DFT results

At the DFT-HSE06 level, lanthanum zirconate pyrochlore shows a volume of 14.2 Å³ per atom. Measurements on it find a volume of 14.35 Å³/atom (diffraction).